Computed values

HfMoGe₂ in R-3m, No. 166 | HSE06 | average volume per atom 18.0 Å^3/atom
Ag₃SbTe₄ in I-42m, No. 121 | AM05 | average volume per atom 32.4 Å^3/atom
SnSi2Ge2 in Cm | HSE06 | average volume per atom 23.8 Å^3/atom
Sn₃PtS₄Se₄ in P3m1, No. 156 | HSE06+D3(BJ) | average volume per atom 21.9 Å^3/atom
hcp Ba in P63/mmc | PBEsol | average volume per atom 57.8 Å^3/atom [experimental value: Ba (Im-3m): volume 62.50 Å³/atom (5 K, diffraction)]
AuCu₂Zn in P4/mmm, No. 123 | r2SCAN | average volume per atom 13.5 Å^3/atom
Ti2MoAlN2 in Imm2 | r2SCAN | average volume per atom 12.0 Å^3/atom
CuGeBiTe in R3m, No. 160 | PBEsol | average volume per atom 28.0 Å^3/atom